First-principles data

Formula, Space group, System, Method, Remark, Result, measured
TlCuZrS3, Cmcm, -, r2SCAN+rVV10, -, volume 21.1 Å³/atom, -
orthorhombic inverse perovskite Ca3SiO, No. 62, -, HSE06, -, calculated band gap 0.63 eV, "band gap = 0.87 eV (powder, diffuse reflectance)"
tetragonal RuFeTb2Si2, No. 115, -, r2SCAN+rVV10, 4f moments left out, largest atomic moment 2.39 μB; magnetisation 0.01 T; size of the spin polarisation at Fermi level 10 %; lead of parallel spins over the best other order -9 meV per magnetic atom, -
half-Heusler BiNiPr, -, -, r²SCAN, -, volume 24.4 Å³/atom, -
tetragonal MoHf4N4, No. 87, -, r2SCAN+rVV10, -, density 13.06 g/cm³; energy above competing phases 152 meV/atom; cohesive energy 7.42 eV/atom; states at Fermi level 0.14 per eV per atom, -
ferroelectric LiTaO3, R3c, Ru on Ta's site, "r2SCAN, against HSE06's band edges", -, "defect's donor level, below the conduction-band bottom 3.80 eV; defect's acceptor level, above the valence-band top 3.11 eV; defect's deepest level, from the nearer band edge 2.27 eV", -
ThSi2-type YSi2 (105) surface, -, -, RPBE, "on (105), O next to Y, H to Si and Y", barrier to splitting gaseous H2O in RPBE 0.11 eV; barrier to splitting adsorbed H2O in RPBE 0.67 eV; transition-state energy for splitting H2O in RPBE 0.11 eV, -
tetragonal SnHgAg2Te4, No. 121, -, HSE06+D3, -, volume 32.1 Å³/atom, -